Simulation summary

## LaCo4Ge4 (I4/m)
DFT-r2SCAN results
nearest neighbours (Co–Ge): 2.33 Å
nearest neighbours (La–Co): 3.17 Å

## Au₁₀Pd₂La (Fmmm)
DFT-r2SCAN results
mean interband ε2 from 800 to 2500 nm: 41

## InRh₄Ca (F-43m)
DFT-r2SCAN results
unscreened plasma energy of free electrons: 4.36 eV
lowest plasmon: 10.03 eV
plasmonic quality −ε1/ε2 at 633 nm: 0.60
sunlight absorbed by an opaque piece: 30 %
daylight through a 10 nm film: 19 %
mean interband ε2 from 800 to 2500 nm: 60

## Rh₂Zr (C2/m)
DFT-r2SCAN results
mean Bader charge (Zr): 1.67 e
mean Bader charge (Rh): -0.84 e

## In₂Pt₃Sb (Cmcm)
DFT-r2SCAN results
nearest neighbours (Pt–Sb): 2.69 Å
nearest neighbours (Pt–In): 2.76 Å

## PuICl (P3m1)
r2SCAN+rVV10 results
formation energy: -1.8 eV per atom

## tychite (Na₆Mg₂C₄O₁₆S)
r2SCAN shifted to the HSE06 gap results
refractive index at long wavelengths: 1.53
electronic permittivity: 2.33
refractive index at 589 nm: 1.54
Abbe number: 73
onset of direct absorption at 1 per μm: 7.29 eV
calculated onset above band gap: 0.71 eV
measured: refractive index 1.508 (at 589 nm)

## Hf2WO4(PO4)2 (Pbcn)
r2SCAN shifted to the HSE06 gap results
onset of direct absorption at 1 per μm: 5.56 eV
calculated onset above band gap: 0.10 eV
onset of direct absorption at 10 per μm: 6.04 eV
direct absorption at 589 nm: 0.00 per μm
efficiency of an ideal solar cell 0.5 μm thick by direct absorption: 0.0 %

## CsSbBrF₃ (P-1)
r2SCAN shifted to the HSE06 gap results
refractive index at long wavelengths: 1.74
electronic permittivity: 3.02
refractive index at 589 nm: 1.78
birefringence at long wavelengths: 0.151
birefringence at 589 nm: 0.176
Abbe number: 25

## YTiSi3 (P63/mmc)
DFT-r2SCAN results
states at the Fermi level: 0.25 per eV per atom

## BaB₂C₂ (P4/mbm)
DFT-r2SCAN results
quadrupole coupling size (B): 2.64 MHz
highest NQR line (B): 1.32 MHz
field gradient Vzz (C): 2.87 ×10²¹ V/m²
field gradient's asymmetry (C): 0.02

## ZnZrHf (Fmmm)
DFT-r2SCAN results
states at Fermi level with spin-orbit coupling: 0.77 per eV per atom
cohesive energy with spin-orbit coupling: 4.54 eV/atom

## Sr3Ag2Au9 (Immm)
DFT-r2SCAN results
elastic constant (C11): 125 GPa
elastic constant (C12): 82.2 GPa
elastic constant (C13): 57.4 GPa
elastic constant (C22): 105 GPa
elastic constant (C23): 67.9 GPa
elastic constant (C33): 93.1 GPa

## AgSbTe2 (R-3m)
r2SCAN+rVV10 results
mean Bader basin volume (Ag): 20.7 Å³
mean Bader basin volume (Sb): 25.5 Å³
mean Bader basin volume (Te): 32.5 Å³

## InCo₄CuSe₈ (F-43m)
DFT-r2SCAN results
mean Bader basin volume (Cu): 16.2 Å³
mean Bader basin volume (Co): 10.5 Å³
mean Bader basin volume (In): 20.2 Å³
mean Bader basin volume (Se): 23.5 Å³

## MnRb₃Cs₃Cl₈ (R-3m)
r2SCAN+U+rVV10 results
electron density of states mass: 0.33 m_e
effective density of conduction states at 300 K: 4.7e+18 per cm³
distance to the next conduction band of its spin: 1.35 eV
distance to the conduction bottom of the other spin: 0.18 eV
hole density of states mass: 17 m_e
effective density of valence states at 300 K: 1.7e+21 per cm³

## MnCo₂Ge (Fm-3m)
DFT-r2SCAN results
absorption of a small sphere in water (400 to 700 nm): 7.2 μm²/μm³
absorption of a small sphere in water (700 to 1350 nm): 8.8 μm²/μm³

## Tl₃At₂Br (Immm)
r2SCAN shifted to the HSE06 gap + SOC results
refractive index at long wavelengths: 2.71
electronic permittivity: 7.36
refractive index at 589 nm: 3.34
birefringence at long wavelengths: 0.030
birefringence at 589 nm: 0.122
onset of direct absorption at 1 per μm: 1.66 eV

## NbIrBa₂O₆ (Fm-3m)
DFT-r2SCAN results
mean electron effective mass: 0.42 electron masses

## Ga₃CuNd (I4mm)
DFT-r2SCAN results
field gradient Vzz (Cu): -0.48 ×10²¹ V/m²
field gradient's asymmetry (Cu): 0.00
quadrupole coupling size (Cu): 2.56 MHz
highest NQR line (Cu): 1.28 MHz

## Au₅Sr (P6/mmm)
DFT-r2SCAN results
field gradient Vzz (Sr): 5.77 ×10²¹ V/m²
field gradient's asymmetry (Sr): 0.00
quadrupole coupling size (Sr): 42.6 MHz
highest NQR line (Sr): 7.09 MHz

## Ti3NbAl2C2 (P3m1)
DFT-r2SCAN results
permittivity at 633 nm (ε1): 5.1
permittivity at 633 nm (ε2): 15

## NiCsO₂ (C2/m)
DFT-HSE06 results
sizes of the largest moments within atomic spheres (Ni): 0.81 μB

## C₈H₁₆Cl₂O₄Pu (P-1)
r2SCAN+rVV10 results
hole mass (at 15° from c): 11 m_e
hole mass (at 25° from the normal to the bc plane): 26 m_e